{"compound": "CdTe3", "space_group": "Im-3m, No. 229", "method": "r²SCAN+rVV10", "average volume per atom [Å3/atom]": 29.7}
{"compound": "AlSiO2N", "space_group": "Cc, No. 9", "method": "r²SCAN", "average volume per atom [Å3/atom]": 12.6}
{"compound": "Li2HgSnTe4", "space_group": "I-42m, No. 121", "method": "HSE06+D3", "average volume per atom [Å3/atom]": 30.4}
{"compound": "AlSiCN", "space_group": "P3m1, No. 156", "method": "r²SCAN", "average volume per atom [Å3/atom]": 10.4}
{"compound": "NiAs-type IrSn", "space_group": "P6_3/mmc, No. 194", "method": "r²SCAN+rVV10", "average volume per atom [Å3/atom]": 19.3, "lab value": "volume = 19.05 Å³/atom (diffraction)"}
{"compound": "CsNaHg2F6", "space_group": "Pmc2_1, No. 26", "method": "r²SCAN", "average volume per atom [Å3/atom]": 17.2}
{"compound": "SrLa2Si2S2", "space_group": "R-3m", "method": "r²SCAN", "average volume per atom [Å3/atom]": 24.5}
{"compound": "Bi7Te", "space_group": "C2/m, No. 12", "system": "nonmagnetic calculation", "method": "r²SCAN+rVV10", "average volume per atom [Å3/atom]": 35.3}
{"compound": "Y9Sn4S10", "space_group": "Cmmm, No. 65", "method": "r²SCAN", "average volume per atom [Å3/atom]": 23.6}
{"compound": "YBeSi2", "space_group": "Cmcm, No. 63", "method": "r²SCAN+rVV10", "average volume per atom [Å3/atom]": 16.3}
{"compound": "Fe3Co4Ga", "space_group": "Im-3m, No. 229", "method": "r²SCAN", "average volume per atom [Å3/atom]": 11.4}
{"compound": "ordered Ga0.2Al0.8", "space_group": "R-3m, No. 166", "method": "r²SCAN", "average volume per atom [Å3/atom]": 16.1}
{"compound": "Y7ScO12", "space_group": "C2/c, No. 15", "method": "r²SCAN", "average volume per atom [Å3/atom]": 14.5}
{"compound": "BeGa2O4", "space_group": "Pnma, No. 62", "method": "r²SCAN", "average volume per atom [Å3/atom]": 9.0}
{"compound": "MgZn5Be4S10", "space_group": "Cm, No. 8", "method": "r²SCAN", "average volume per atom [Å3/atom]": 17.6}
{"compound": "Ir3Ge2", "space_group": "P-3m1, No. 164", "method": "r²SCAN", "average volume per atom [Å3/atom]": 15.3}
{"compound": "MgNb2O4", "space_group": "Pnnm, No. 58", "method": "r²SCAN", "average volume per atom [Å3/atom]": 11.2}
{"compound": "Ag2ZnI4", "space_group": "I-4, No. 82", "method": "r²SCAN", "average volume per atom [Å3/atom]": 35.9}
{"compound": "orthorhombic ZnGeN2", "space_group": "Pna2_1, No. 33", "method": "r²SCAN+rVV10", "average volume per atom [Å3/atom]": 11.3, "lab value": "volume = 11.40 Å³/atom (diffraction)"}
{"compound": "Pd2Au2H", "space_group": "I4/mmm", "method": "r²SCAN", "average volume per atom [Å3/atom]": 13.4}
{"compound": "Na6PdSc2O7", "space_group": "P-1, No. 2", "method": "r²SCAN+rVV10", "average volume per atom [Å3/atom]": 12.8}
{"compound": "langbeinite-type Tl2Mg2(SO4)3", "method": "HSE06", "average volume per atom [Å3/atom]": 13.5}
{"compound": "CuSi2P3", "space_group": "P3_1, No. 144", "method": "r²SCAN+rVV10", "average volume per atom [Å3/atom]": 17.7}
{"compound": "CdBi2", "space_group": "P-3m1", "method": "r²SCAN+rVV10", "average volume per atom [Å3/atom]": 30.5}
{"compound": "Tm6C2O2N", "space_group": "P-3m1", "method": "r²SCAN", "average volume per atom [Å3/atom]": 15.7}
{"compound": "wurtzite CuCl", "space_group": "P63mc", "method": "r²SCAN", "average volume per atom [Å3/atom]": 19.2, "lab value": "volume = 21.25 Å³/atom (diffraction)"}
{"compound": "BaPbLa2Ga2O8", "space_group": "P2_1, No. 4", "method": "r²SCAN", "average volume per atom [Å3/atom]": 15.4}
{"compound": "MgPdSn", "space_group": "R-3m, No. 166", "method": "r²SCAN", "average volume per atom [Å3/atom]": 20.5}
{"compound": "BaSr3Mn4O12", "space_group": "R-3m", "method": "r²SCAN", "average volume per atom [Å3/atom]": 11.1}
{"compound": "Co2Fe4TeSe5", "space_group": "Pmm2", "method": "r²SCAN", "average volume per atom [Å3/atom]": 22.8}
{"compound": "Pb4La4Ti7O24", "space_group": "P3, No. 143", "method": "r²SCANh", "average volume per atom [Å3/atom]": 12.2}
{"compound": "Y2NbRu2", "space_group": "C2/c", "method": "r²SCAN", "average volume per atom [Å3/atom]": 21.4}